First-principles data

Compound; Space group; System; Functional; Result; observed
Sc4AlGaN6; C2/m; +2.4% biaxial strain in the (001) plane, other dimensions held; GGA-PBEsol; CBM effective mass 0.36 m_e; -
ordered Zn2Sn0.5Si0.5O4; F-43m; +2.4% shear strain between [110] and [001]; GGA-PBEsol; "strain energy Es 1.248 meV per atom; shear stress σs 1.557 GPa"; -
potassium scandium tin oxide (KScSn2O6); P4/mmm; -; CHGNet 0.3.0 (machine-learned potential); volume 13 A^3/atom; -
tin mercury sulfide (SnHgS2); P4/mmm; -; GGA-PBEsol; volume 22 A^3/atom; -
double perovskite WZnSr2O6; P21/c; -; GGA-PBE; theoretical smallest valence-to-conduction band gap at the same k-point 3.249 eV; -
6H-SiC; P63mc; started as P63mc (form 2); GW (G0W0@PBE); theoretical smallest valence-to-conduction band gap at the same k-point 4.056 eV; SiC (cubic, F-43m): smallest direct gap 6.0 eV (300 K)
MgSnN2; R3m; -; DFT-LDA; volume 14 A^3/atom; -
ordered ZnTe0.25S0.25Se0.5; P3m1; -1% biaxial strain in the (0001) plane; r²SCAN; strain along the (0001) plane normal 0.537 %; -
In4As3Sb; Amm2; -3% biaxial strain in the (001) plane; GGA-PBEsol; "maximum first-shell bond length around arsenic 2.661 angstrom; strain along the (001) plane normal 3.263 %"; -
KCoGeO4; Pna21; -; PBE+U; "unit-cell parameter a 8.839 angstrom; length of lattice vector b 9.487 angstrom; c lattice constant 5.490 angstrom"; -
iron cobalt gallium carbide (Fe3Co3Ga2C); P4mm; at 3 GPa; rSCAN; magnetization M 1.1 Bohr magnetons per atom; -
lithium bismuth oxide (LiBiO2); P4mm; -; GGA-PBE; CBM effective mass 0.59 m_e; -
hcp Ag; -; -; RPBE; volume 19 A^3/atom; volume 17.81 Å³/atom (diffraction)
Zr3Ti3C4; P3m1; -; GGA-PBEsol; "unit-cell parameter a 3.179 angstrom; c lattice constant 15.75 angstrom; calculated density 5.603 g/cc; average nearest-neighbor distance 2.169 angstrom"; -
lithium cobalt oxide (Li8CoO6); P63cm; +2% uniaxial strain along [0001]; GGA-PBE; maximum site-projected spin moment 0.705 μ_B; -
lanthanum yttrium titanium oxide (La2YTi3O9); P4/mmm; -; GGA-PBE; density of states within about 0.4 eV of the Fermi energy 0.431 states/eV per atom; -